AlHf4P [P4/mcc, tetragonal] was studied in DFT (PBEsol), where its theoretical electronic band gap equals 0.0 eV. the Bi3In4Au3 (11-20) surface [P3m1, trigonal] (t_film = 6.7 Å) was studied in hybrid DFT (HSE06), where its theoretical electronic band gap equals 0.0 eV. the VTiS3 (100) surface [P21/m, monoclinic] (t_film = 11.4 Å) was studied in PBEsol+DMFT, where its theoretical electronic band gap equals 0.0 eV. Within hybrid DFT (HSE06), the Cu2SiS2Se (010) surface [Imm2, orthorhombic] (t_film = 16.5 Å) is found to have a theoretical electronic band gap of 1.4 eV. The (010) surface of La2AlSi [Pmc21] (18.2 Å film) was studied in HISS+SOC, where its theoretical electronic band gap equals 0.0 eV. Within DFT (PBEsol), the HgSbTeI (010) surface [Cm, monoclinic] (t_film = 8.5 Å) is found to have a theoretical electronic band gap of 0.6 eV. the ordered Zr0.5Ti0.5O2 (110) surface [I41md, tetragonal] (t_film = 4.7 Å) was studied in DFT-LDA, where its theoretical electronic band gap equals 3.7 eV. As measured, bulk Zr0.5Ti0.5O2 (alloy, Pbcn) has a band gap of 3.65 eV (diffuse reflectance at room temperature). the Ru2Cr (100) surface [C2/m, monoclinic] (t_film = 9.3 Å) was studied in r²SCAN+rVV10, where its theoretical electronic band gap equals 0.0 eV.